Calculated properties

With HSE06, we obtain for TaRhCu4 (F-43m) (remark: doubtful: it includes the strain energy of another functional's geometry) a formation energy of -0.12 eV/atom.

Calculations on stannite Zn2CuInS4 (I-42m) with r2SCAN+D3(BJ)-ATM yield a highest zone-centre vibration of the computed cell of 342.2 cm⁻¹.

Calculations on NaNCO (R-3) with HSE06 yield a theoretical smallest direct gap of 6.396 eV.

With PET-OMat-S (machine-learned potential), we obtain for GaAl3As2Sb2 (P3m1) (+2.25% shear, axes [0001] and [11-20]) an energy relative to the unstrained cell of 1.110 meV/atom and a shear stress of 0.589 GPa.

With r2SCAN+D3(BJ), we obtain for ordered Sn0.6Si0.4 (Imm2) a theoretical band gap of 0.00 eV.

In experiments on unstrained KNbO3 (P4mm), the volume is 12.98 Å³/atom (diffraction). Calculations on potassium niobate (P4mm) ([001] axis strained uniaxially by -2%) with PBEsol yield a volume of 12.7 Å³/atom.

With PBEsol, we obtain for ZnAl2GeO6 (R3) (on the lattice of ZnAl2SnO6) (remark: without LO-TO splitting) a highest zone-center phonon frequency of 643 cm-1.

With PBEsol, we obtain for NaLi3Se2 (P-4m2) an elastic Debye temperature of 315.0 K.

Calculations on K2Na2OSe (P4mm) (biaxial ε_∥ = -0.8%, (100) plane) with r²SCAN yield a lattice constant c of 7.021 Å, a density of 2.742 g/cm³, a mean distance to the nearest neighbour of 2.684 Å, a shortest distance from Na to its first shell of neighbours of 2.472 Å and a longest distance from Na to its first shell of neighbours of 2.498 Å.

Calculations on CdHgZn2Se4 (R3m) with r²SCAN yield a volume of 25.9 Å³/atom.

Calculations on C5N4 (R3c) (under 2 GPa pressure) with rVV10 (remark: without LO-TO splitting) yield a highest zone-center phonon frequency of 2296 cm-1.

Calculations on RbCaSbCl6 (P312) with PBEsol yield an elastic constant C33 of 11.28 GPa, an elastic constant C44 of 5.89 GPa, a Poisson's ratio (Hill average) of 0.334, a longitudinal speed of sound in a polycrystal of 2.764 km/s, a transverse speed of sound in a polycrystal of 1.381 km/s and an elastic Debye temperature of 143.2 K.

With r²SCAN, we obtain for YO2 (Immm) a lowest optical phonon at the zone centre (negative if imaginary) of 101.4 cm⁻¹, a mean lattice thermal conductivity at 300 K of 8.751 W/(m K) and a mean lattice thermal conductivity at 300 K with a single isotope of each element of 8.762 W/(m K).

With r²SCAN, we obtain for magnesium cyanamide (R-3m) ([0001] axis strained uniaxially by +3%) a mean transverse strain of -0.763 %.

Calculations on Zr3GaN (Cmcm) with PET-OMat-S (machine-learned potential) yield a bulk modulus of 136 GPa.

Calculations on Hg3CdSe2Te2 (R3m) with PET-MAD-S 1.6 (machine-learned potential) yield a shear modulus (Hill average) of 12.08 GPa, a Young's modulus (Hill average) of 33.06 GPa, an elastic constant C11 of 62.27 GPa, an elastic constant C12 of 32.32 GPa, an elastic constant C13 of 30.10 GPa and an elastic constant C33 of 66.48 GPa.

Measurements on LiCdP (half-Heusler, F-43m) find a band gap of 1.3 eV. Calculations on LiCdP (R-3m) with LDA yield a theoretical band gap of 0.91 eV.

When unstrained V3Ge (Pm-3n) is measured, the volume is 13.65 Å³/atom (diffraction). With HSE06, we obtain for A15 V3Ge (Pm-3n) ([001] axis strained uniaxially by -1.5%) a volume of 13.1 Å³/atom.

With vdW-DF3-opt1, we obtain for LaScCu2 (Fm-3m) a density of states within about 0.2 eV of the Fermi level of 0.916 states/eV per atom.

As measured, FePt3 (Pm-3m) has an ordered moment of 3.3 μB (Cu3Au type, for Fe, 0 K, saturation moment). With r²SCAN, we obtain for L12 FePt3 (remark: not the ground state) a density of states within about 0.2 eV of the Fermi level of 0.718 states/eV per atom, a mean Fermi velocity of 4.292 10⁵ m/s, a spin polarisation near the Fermi level of -24.30 % and a largest spin moment on one atom of 3.575 μB.

Calculations on ScI3 (R-3) with PET-OMat-S+D3(BJ) (machine-learned potential) yield a lowest optical phonon at the zone centre (negative if imaginary) of 46.22 cm⁻¹.

Calculations on Zn2CoSn (P6_3/mmc) with r²SCAN yield an elastic constant C33 of 191.0 GPa, an elastic constant C44 of 39.45 GPa, a Poisson's ratio (Hill average) of 0.341, a longitudinal speed of sound in a polycrystal of 4.475 km/s, a transverse speed of sound in a polycrystal of 2.197 km/s and an elastic Debye temperature of 294.3 K.

Calculations on Pb3SnS4 (R-3m) (under 8 GPa pressure) with r²SCAN yield a volume of 23.4 Å³/atom.

With r2SCAN+D3(BJ), we obtain for ZrSnPtSe6 (Cm) a density of 6.690 g/cm³, a mean distance to the nearest neighbour of 2.587 Å, a lattice constant a of 18.94 Å, a lattice constant b of 3.776 Å, a lattice constant c of 6.100 Å and a β of the conventional cell of 90.55 °.

Calculations on RhGaS (Pmn2_1) ([010] axis strained uniaxially by -1%) with PET-MAD-S 1.6 (machine-learned potential) yield a lowest optical phonon at the zone centre (negative if imaginary) of 89.26 cm⁻¹.

With r²SCAN, we obtain for K4TlF5 (I4) (constrained to the Rb4TlF5 lattice) a lowest optical phonon at the zone centre (negative if imaginary) of 35.13 cm⁻¹, a mean electronic relative permittivity of 2.169, a long-wavelength refractive index (mean over directions) of 1.473 and a birefringence (extraordinary less ordinary index) of 0.013.

Calculations on BiSb3Se4Te2 (Cm) with rVV10 yield a highest zone-centre vibration of the computed cell of 171.3 cm⁻¹ and an energy of mixing from Sb2Se2Te and Bi2Se2Te in the R3m structure of 6.079 meV/atom.

With r²SCAN, we obtain for Zn3HgSSeTe2 (Cm) a formation energy of -0.57 eV/atom.

With PBEsol, we obtain for BaHBrCl (Pm) (remark: doubtful) a mean electron effective mass of 0.58 m_e.

With vdW-DF3-opt2, we obtain for Ga3AlAsP3 (Pmm2) a theoretical smallest direct gap of 1.405 eV.

With DD-r2SCANH, we obtain for ilmenite-type SnTiO3 a theoretical smallest direct gap of 2.858 eV.

With PBEsol, we obtain for Ca2HgO2Cl2 (C2/m) a volume of 20.2 Å³/atom.